PbWS3Se [P3m1] by DFT (LDA) (remark: doubtful: it includes the strain energy of another functional's geometry) -> enthalpy of formation -0.18 eV/atom
Sr2TiSnO6 [P4/mmm], at 7.5 GPa by DFT-r2SCAN (remark: doubtful) -> hole effective mass m_h* harmonically averaged over directions 1.099 mₑ
GeSiC2 [R3m] by PBE+D3 -> frequency of the lowest Γ-point optical mode (negative values denote imaginary frequencies) 171.8 cm⁻¹
Rb2Au2I5Cl [Cm], -3% biaxial strain in the (100) plane, other dimensions held by PET-OMat-S (machine-learned potential) -> strain energy 6.874 meV per atom, average in-plane stress (tensile positive) -0.967 GPa
EuPd2Ge2 [P4/nmm] by revPBE -> total magnetic moment per atom 1.42 μB per atom
Ge2STe [P4/mmm], at 1.5 GPa by DFT-r2SCAN -> volume per atom 22.7 A^3/atom
TaMoSe4, sheet, -1.2% biaxial strain in its plane by SevenNet-l3i5 (machine-learned potential) -> strain energy 3.735 meV per atom, mean in-plane 2D stress (positive = tensile) -1.515 N/m
GaRu2Al [Fm-3m], on the lattice of GaNi2Al by DFT-r2SCAN -> bulk elastic modulus 381 GPa
ZrVC2 [R-3m], -3.6% uniaxial strain along [11-20], other dimensions held by DFT-r2SCAN -> DOS near E_F (about ±0.2 eV) 0.413 states/eV per atom, average v_F 4.311 10⁵ m/s
ferroelectric LiNbO3 [R3c], -3% biaxial strain in the (11-20) plane by PET-OMat-S (machine-learned potential) -> strain energy 14.96 meV per atom, average in-plane stress (tensile positive) -7.503 GPa
V2WMoS8 [Pmm2], +1.5% biaxial strain in the (010) plane by PBE+D3(BJ) (remark: doubtful) -> DOS near E_F (about ±0.4 eV) 0.455 states/eV per atom
Ga2AlN2Sb [Imm2] by DFT-PBEsol -> DOS near E_F (about ±0.2 eV) 0.216 states/eV per atom
Sr2Mn2ZnBi3 [I4mm] by DFT-PBE -> total DOS at the Fermi energy 0.647 states/eV per atom, degree of spin polarisation around E_F -18.72 %, highest spin moment of any atom 3.460 μB
ScCrH2 [Pmmm], -1% uniaxial strain along [001] by MACE-MPA-0 (machine-learned potential) (remark: without LO-TO splitting) -> highest-frequency Γ mode without LO–TO splitting 1364 cm⁻¹
KEuPd5Cu5 [Cmm2] by revPBE+U -> volume per atom 18.1 A^3/atom
SnGe3Se8 [P-4] by WC (remark: doubtful: it includes the strain energy of another functional's geometry) -> enthalpy of formation -0.23 eV/atom
CoNi3GeSi3 [Pm], +2% biaxial strain in the (001) plane, other dimensions held by DFT-r2SCAN (remark: doubtful: the average over energy may be far from the value at the Fermi level itself, and can even change the other way) -> DOS near E_F (about ±0.2 eV) 0.278 states/eV per atom
LuNi5 [P6/mmm] by DFT-PBE -> total magnetic moment per atom 0.18 μB per atom
SiC [P3m1] by DFT-PBEsol -> volume per atom 10.3 A^3/atom [experimental value: SiC (R3m): volume 10.33 Å³/atom (diffraction)]
Ni, +1.6% biaxial strain in the (111) plane by DFT-PBE -> calculated bandgap 0.00 eV [experimental value: unstrained Ni (Fm-3m): band gap 0 eV (a metal, no gap)]
Co9PtNi2 [P4/mmm] by DFT (LDA) -> DOS near E_F (about ±0.4 eV) 1.166 states/eV per atom, degree of spin polarisation around E_F -56.03 %, highest spin moment of any atom 1.662 μB
MgCu2ZnO4 [P3m1] by DFT-PBEsol -> volume per atom 11.5 A^3/atom
MgO [Fm-3m], +3% uniaxial strain along [111] by DFT-PBEsol -> frequency of the lowest Γ-point optical mode (negative values denote imaginary frequencies) 371.1 cm⁻¹, average electronic part of the relative permittivity 3.197, directionally averaged long-wavelength refractive index 1.788, birefringence Δn (n_e − n_o) 0.016 [experimental value: unstrained MgO (Fm-3m): refractive index 1.74 (mean index); unstrained MgO (rocksalt, Fm-3m): electronic permittivity 2.94]
TiSnS2Se2 [P3m1] by r²SCAN+D3(BJ) -> density 4.742 g/cc, ⟨d_NN⟩ 2.542 Å, cell parameter a 3.621 Å, cell length c 11.98 Å, Ti-site bond length averaged over the 6 nearest neighbours 2.517 Å